Calculated properties

We ran DFT-PBE on cubic AlRu (Pm$\bar{3}$m) (at the lattice parameters of ZrRu) (remark: without LO-TO splitting) and found that its highest-frequency Γ mode without LO–TO splitting is 149 cm^-1.
When monoclinic Ti$_{5}$Al$_{3}$N$_{8}$ (C2/m) is calculated with PET-OMat-S (machine-learned potential), the lowest optical-branch frequency at the BZ center (negative for an imaginary mode) is 194.7 cm^-1.
When cubic HfPtSi (F$\bar{4}$3m) is calculated with DFT-r2SCAN, the harmonic mean of the directional hole effective masses is 0.403 mₑ, the polycrystalline shear modulus in the Voigt-Reuss-Hill approximation is 72.46 GPa, the polycrystalline Young's modulus (Hill) is 190.7 GPa, the elastic stiffness coefficient c$_{11}$ is 244.6 GPa and the elastic stiffness coefficient c$_{12}$ is 136.3 GPa.
We ran DFT-PBE on tetragonal MnFePtNi$_{9}$ (P4mm) (+2% equibiaxial strain in (110), other strain components zero) and found that its average DOS within approximately ±0.4 eV of the Fermi level is 1.158 states/eV per atom, its spin polarization near the Fermi level is -45.41 %, its largest local magnetic moment (spin contribution) is 3.454 μ_B, its strain energy per atom is 12.43 meV atom⁻¹ and its half-trace of the in-plane stress tensor (compression negative) is 8.164 GPa.
When trigonal VAsBr (P3m1) is calculated with r2SCAN+rVV10, the average DOS within approximately ±0.2 eV of the Fermi level is 0.475 states/eV per atom, the average Fermi velocity is 1.557 10⁵ m/s, the spin polarization near the Fermi level is 65.86 % and the largest local magnetic moment (spin contribution) is 1.110 μ_B.
When hexagonal MgAuGa (P$\bar{6}$2m) is calculated with DFT-PBEsol, the atomic volume is 17.2 Å^3/atom. In the lab, MgAuGa (P-62m) shows a volume of 17.62 Å³/atom (296 K, diffraction).
When a sheet of vanadium disulfide (uniaxial strain of +1.5% in the sheet plane, transverse to the shortest primitive vector) is calculated with revPBE, the vacuum work function is 5.49 eV.
We ran DFT-r2SCAN on CdCl2-type NiCl2 (R-3m) (-4.5% biaxial strain in the (0001) plane) and found that its largest local magnetic moment (spin contribution) is 1.538 μ_B. Measurements on unstrained NiCl2 (R-3m) find an ordered moment of 2.11 μB (for Ni).